We ran vdW-DF-cx on PdS2 in Pbca (-1% biaxial strain in the (001) plane) and found that its calculated band gap is 0.00 eV. When unstrained PdS2 (Pbca) is measured, the band gap is 0.7 eV.
We ran PBEsol0 on K2S in Fm-3m and found that its calculated band gap is 3.89 eV.
We ran PBEsol on Sn7CdO8 in Cm (remark: doubtful: the gap is so narrow that the bands may be crossed or inverted) and found that its calculated band gap is 0.09 eV.
When ordered In0.5Al0.5N in No. 156 is calculated with PBEsol, the calculated band gap is 0.00 eV. As measured, In0.5Al0.5N (alloy, wurtzite, P63mc) has an optical gap of 2.56 eV (film, sputtered on sapphire, degenerate n-type 10^20-10^21 cm-3, Burstein-Moss shifted).
We ran HSE06@PBE on SiO2 in No. 141 and found that its calculated band gap is 7.84 eV. Experiment gives SiO2 (amorphous) a band gap of 8.8 eV (photoconductivity threshold taken as the gap).
When ordered Sn0.5Si0.5O2 in No. 65 (under biaxial strain of +1.5% in the (010) plane) is calculated with PBE, the calculated band gap is 1.52 eV.
When BaSrSnTiO6 in No. 216 (at a pressure of 5 GPa) is calculated with HSE06, the calculated band gap is 4.93 eV.
We ran r2SCAN on TiW2TaSi4 in Pmm2 and found that its calculated band gap is 0.00 eV.
We ran PW91 on ordered CsSn0.5Ge0.5Br1.5Cl1.5 in No. 47 (remark: doubtful: the gap is so narrow that the bands may be crossed or inverted) and found that its calculated band gap is 0.12 eV.
When Zr6FeTeS in No. 174 is calculated with LDA, the calculated band gap is 0.00 eV.
We ran PBEsol on Ba2SnTiO6 in No. 225 ([001] axis strained uniaxially by +1%) and found that its calculated band gap is 2.81 eV.
When SiGe in P-6m2 is calculated with HSE06, the calculated band gap is 0.99 eV. In experiments on Si0.5Ge0.5 (alloy, amorphous), the optical gap is 1.45 eV (film, hydrogenated a-Si,Ge:H, about 50 at.% Ge, glow discharge, Tauc plot).